Within PET-MAD-S 1.6 (machine-learned potential), VTaGe4 [C2/m] is found to have a mean atomic volume of 15 A^3/atom.
FePbF6 [Fm-3m] was studied in r2SCAN, where its mean atomic volume equals 18 A^3/atom.
ScAgCuIn [F-43m] was studied in PET-MAD-S 1.6 (machine-learned potential), where its mean atomic volume equals 18 A^3/atom.
Within HISS, TaAsO [P21/c] is found to have a mean atomic volume of 15 A^3/atom.
InAl2N3 [P3m1] (P = 1.5 GPa) was studied in PET-OMAD-S (machine-learned potential), where its mean atomic volume equals 12 A^3/atom.
Within HSE06+D3(BJ), Zr3S2Se2Te2 [P3m1] is found to have a mean atomic volume of 24 A^3/atom.
As measured, SiSe2 (Ibam) at ambient pressure has a volume of 28.25 Å³/atom (diffraction). Within r²SCAN+rVV10, SiSe2 [Ibam] (at 2 GPa) is found to have a mean atomic volume of 25 A^3/atom.
Within GFN1-xTB (tight binding), Ag2TeI4 [I4/m] is found to have a mean atomic volume of 35 A^3/atom.
Measurements on unstrained Al2O3 (R-3c) find a volume of 8.47 Å³/atom (diffraction). Within PBEsol, Al2O3 [R3m] (+3% biaxial strain parallel to (0001)) is found to have a mean atomic volume of 10 A^3/atom.
Within PBEsol, ZnAlAsS [R3m] (-1.2% biaxial strain in the (0001) plane) is found to have a mean atomic volume of 21 A^3/atom.
Cu4Ni2Sn3Sb3 [R32] (+1% biaxial strain parallel to (11-20)) was studied in PET-OMat-S (machine-learned potential), where its mean atomic volume equals 19 A^3/atom.
TiTaAl [P63/mmc] was studied in SCAN+rVV10, where its mean atomic volume equals 16 A^3/atom.
Ba2ScAlO5 [Imma] was studied in MACE-MPA-0 (machine-learned potential), where its mean atomic volume equals 15 A^3/atom.
Within optB88-vdW, Ta4W [R-3m] is found to have a mean atomic volume of 18 A^3/atom.
NaInF2Cl2 [P4/mmm] was studied in HSE06, where its mean atomic volume equals 23 A^3/atom.
SrMgPd2Zn [I-4m2] was studied in r2SCAN, where its mean atomic volume equals 21 A^3/atom.